Calculated properties

We ran GW (G0W0@r2SCAN) on CsKZnSn (Ama2) and found that its theoretical widest DOS gap near the Fermi level EF is 1.121 eV and its theoretical electronic gap between occupied and empty levels is 1.121 eV.
When a neutral missing In atom (V_In) (next to 4 As) in In2Ga5P2As5 (Imm2) (simulation box of 28 atoms) is calculated with GAM, the theoretical widest DOS gap near the Fermi level EF is 0.527 eV and the theoretical electronic gap between occupied and empty levels is 0.000 eV.
We ran DSH on Sc2InGaN4 (Pmmm) and found that its theoretical widest DOS gap near the Fermi level EF is 1.498 eV and its theoretical electronic gap between occupied and empty levels is 1.498 eV.
When a substitutional Sc impurity at the Hf site (Sc_Hf) in HfSnO4 (I-4m2) (substitution level 1/5) is calculated with LAK, the theoretical widest DOS gap near the Fermi level EF is 3.906 eV and the theoretical electronic gap between occupied and empty levels is 0.000 eV.
When a substitutional Cu impurity at the Ga site (Cu_Ga) in GaS (R-3m) (substitution level 1/14) is calculated with DD-r2SCANH, the theoretical widest DOS gap near the Fermi level EF is 1.530 eV and the theoretical electronic gap between occupied and empty levels is 1.286 eV. Experimentally, GaS (3-layer polytype, R-3m) has a band gap of 2.55 eV (film, room-temperature photoluminescence).
When a substitutional Te impurity at the S site (Te_S) in NaHS (R3m) (substitution level 1/12) is calculated with hybrid DFT (HSE06), the theoretical widest DOS gap near the Fermi level EF is 3.955 eV and the theoretical electronic gap between occupied and empty levels is 3.955 eV.
We ran RS-DDH on SnGeSi2O8 (P2) and found that its theoretical widest DOS gap near the Fermi level EF is 5.989 eV and its theoretical electronic gap between occupied and empty levels is 5.989 eV.
We ran hybrid DFT (HSE06) on a substitutional Ga impurity at the Si site (Ga_Si) in CuInSiSe4 (I-4) (substitution level 1/5) and found that its theoretical widest DOS gap near the Fermi level EF is 2.058 eV and its theoretical electronic gap between occupied and empty levels is 0.000 eV.
We ran hybrid DFT (HSE06) on a substitutional Bi impurity at the As site (Bi_As) in Cu3As2O8 (P-1) (substitution level 1/4) (remark: not the ground state; doubtful) and found that its theoretical widest DOS gap near the Fermi level EF is 2.604 eV.
When an ultrathin sheet of HfZrVS6 is calculated with hybrid DFT (HSE06), the theoretical widest DOS gap near the Fermi level EF is 0.901 eV, the theoretical electronic gap between occupied and empty levels is 0.901 eV and the maximum atom-resolved spin moment is 1.012 μ_B.
We ran DFT (PBEsol) on KTe (P63/mmc) and found that its theoretical widest DOS gap near the Fermi level EF is 0.626 eV and its theoretical electronic gap between occupied and empty levels is 0.626 eV.
We ran r2SCAN+SOC on CsHIF7 (P-1) and found that its theoretical widest DOS gap near the Fermi level EF is 5.221 eV and its theoretical electronic gap between occupied and empty levels is 5.221 eV.
When a neutral K vacancy (site 3 of 3) in RbK3Ag2Sb2 (Pm) (32-atom cell) is calculated with hybrid DFT (HSE06) (remark: doubtful: the moment doesn't fit the electron count, so bands are partly filled on this k-mesh), the theoretical widest DOS gap near the Fermi level EF is 1.472 eV, the theoretical electronic gap between occupied and empty levels is 0.000 eV, the net spin magnetization integrated over the cell is 0.752 μ_B and the maximum atom-resolved spin moment is 0.302 μ_B.
When a neutral missing Se atom (V_Se) (site 6 of 7) in Ga7AlTeSe7 (P3m1) (simulation box of 48 atoms) is calculated with HSE06+D3(BJ), the theoretical widest DOS gap near the Fermi level EF is 0.838 eV and the theoretical electronic gap between occupied and empty levels is 0.838 eV.
When a neutral missing Al atom (V_Al) (site 5 of 7) in Al7P2As5 (Cm) (simulation box of 42 atoms) is calculated with DFT (r2SCAN), the theoretical widest DOS gap near the Fermi level EF is 1.596 eV and the theoretical electronic gap between occupied and empty levels is 0.000 eV.
When Sc substituting for Nb in Ba3SrNb2O9 (P-3m1) (1 in 4) is calculated with WC, the theoretical widest DOS gap near the Fermi level EF is 2.468 eV and the theoretical electronic gap between occupied and empty levels is 0.000 eV.
We ran BEEF-vdW on Au substituting for Mg in Mg2C3 (C2/m) (1 in 16) and found that its theoretical widest DOS gap near the Fermi level EF is 0.956 eV and its theoretical electronic gap between occupied and empty levels is 0.000 eV.
We ran DFT (PBEsol) on a substitutional Fe impurity at the Ru site (Fe_Ru) in Mg2RuH4 (Cmcm) (substitution level 1/8) and found that its theoretical widest DOS gap near the Fermi level EF is 0.771 eV and its theoretical electronic gap between occupied and empty levels is 0.771 eV.
We ran DD-r2SCANH on a neutral F self-interstitial (F_i) in CsVF3 (Pm-3m) (simulation box of 30 atoms) (remark: doubtful) and found that its theoretical widest DOS gap near the Fermi level EF is 1.778 eV.
When GaAl3BAs5 (R3m) is calculated with DFT (LDA), the theoretical widest DOS gap near the Fermi level EF is 0.238 eV and the theoretical electronic gap between occupied and empty levels is 0.238 eV.
We ran PBE0 on a substitutional S impurity at the As site (S_As) (next to 1 Al and 3 Ga) in GaAl5As3Sb3 (P3m1) (substitution level 1/12) and found that its theoretical widest DOS gap near the Fermi level EF is 0.292 eV and its theoretical electronic gap between occupied and empty levels is 0.000 eV.
When YGaAl2N4 (Pm) is calculated with DD-PBE0, the theoretical widest DOS gap near the Fermi level EF is 3.590 eV and the theoretical electronic gap between occupied and empty levels is 3.590 eV.
When a substitutional As impurity at the Te site (As_Te) (site 3 of 4) in MgCd3Te4 (Cm) (substitution level 1/24) is calculated with hybrid DFT (HSE06), the theoretical widest DOS gap near the Fermi level EF is 1.750 eV and the theoretical electronic gap between occupied and empty levels is 0.000 eV.
We ran hybrid DFT (HSE06) on P substituting for Sb in CdSnAsSb (I212121) (25% P) and found that its theoretical widest DOS gap near the Fermi level EF is 0.204 eV and its theoretical electronic gap between occupied and empty levels is 0.204 eV.
We ran vdW-DF2 on zinc-blende MgSe (F-43m) and found that its theoretical widest DOS gap near the Fermi level EF is 2.347 eV and its theoretical electronic gap between occupied and empty levels is 2.347 eV. When MgSe (F-43m) is measured, the band gap is 4.0 eV (zincblende).
We ran HSEsol on Ga substituting for Al (site 2 of 5) in InAl5P2Sb4 (Cm) (20% Ga) and found that its theoretical widest DOS gap near the Fermi level EF is 0.638 eV and its theoretical electronic gap between occupied and empty levels is 0.638 eV.
When a substitutional Bi impurity at the Se site (Bi_Se) (next to 4 Zn) in HgZn5Se2Te4 (P3) (dopant: Bi, 16.7%) is calculated with r2SCAN+D4, the theoretical widest DOS gap near the Fermi level EF is 0.919 eV and the theoretical electronic gap between occupied and empty levels is 0.000 eV.
We ran DD-RSH-CAM on a substitutional Si impurity at the B site (Si_B) in Be2H4BNO3F2 (R3) (substitution level 1/4) and found that its theoretical widest DOS gap near the Fermi level EF is 6.088 eV, its theoretical electronic gap between occupied and empty levels is 6.088 eV, its net spin magnetization integrated over the cell is 1 μ_B and its maximum atom-resolved spin moment is 0.131 μ_B. When undoped Be2H4BNO3F2 (R32) is measured, the optical gap is 8.12 eV (UV absorption edge).
We ran DFT (r2SCAN) on a substitutional Se impurity at the Te site (Se_Te) in stannite-type Cu2ZnSiTe4 (substitution level 1/16) and found that its theoretical widest DOS gap near the Fermi level EF is 0.471 eV and its theoretical electronic gap between occupied and empty levels is 0.471 eV. As measured, undoped Cu2ZnSiTe4 (tetragonal, I-42m) has a band gap of 1.47 eV.
We ran GW (G0W0@r2SCAN) on a substitutional Sn impurity at the Pb site (Sn_Pb) in Na2PbI4 (Cmmm) (dopant: Sn, 25%) and found that its theoretical widest DOS gap near the Fermi level EF is 3.676 eV and its theoretical electronic gap between occupied and empty levels is 3.676 eV.
We ran PBEsol+U on Ba2TiO4 (P21/c) and found that its theoretical widest DOS gap near the Fermi level EF is 4.171 eV and its theoretical electronic gap between occupied and empty levels is 4.171 eV.
When MgS (P4_2/mnm) is calculated with DD-r2SCANH, the theoretical widest DOS gap near the Fermi level EF is 5.558 eV and the theoretical electronic gap between occupied and empty levels is 5.558 eV.